DFT results

TPSS predicts that Ta3Ni4 (I4/mmm) (+2% axial strain in the [100] direction) has a density of states within about 0.2 eV of the Fermi level of 0.520 states/eV per atom.

HSE06+D3(BJ) gives 1T-palladium diselenide (C2/m before relaxation) a density of states within about 0.2 eV of the Fermi level of 0.289 states/eV per atom, a mean Fermi velocity of 6.302 10⁵ m/s and an energy relative to the Pnnm structure of -54.43 meV/atom.

PBEsol predicts that MnGa4 (Im-3m) (-1% biaxial strain parallel to (110)) (remark: not the ground state) has a density of states within about 0.2 eV of the Fermi level of 0.444 states/eV per atom, a spin polarisation near the Fermi level of 43.74 %, a largest spin moment on one atom of 0.566 μB, a magnetocrystalline anisotropy (positive for an easy axis) of 0.000 meV/atom, a magnetocrystalline anisotropy per volume (positive for an easy axis) of -0.002 MJ/m³ and an orbital moment of the most magnetic element of -0.005 μB. In experiments on MnGa4 (Im-3m), the ordered moment is 0.8 μB (for Mn, at 1.5 K, by neutron powder diffraction, on a polycrystal).

HISS gives Y3PdIn5 (P-62m) (+1.5% axial strain in the [1-100] direction) a density of states within about 0.2 eV of the Fermi level of 0.237 states/eV per atom, an energy relative to the unstrained cell of 1.821 meV/atom and a uniaxial stress, positive in tension of 1.631 GPa.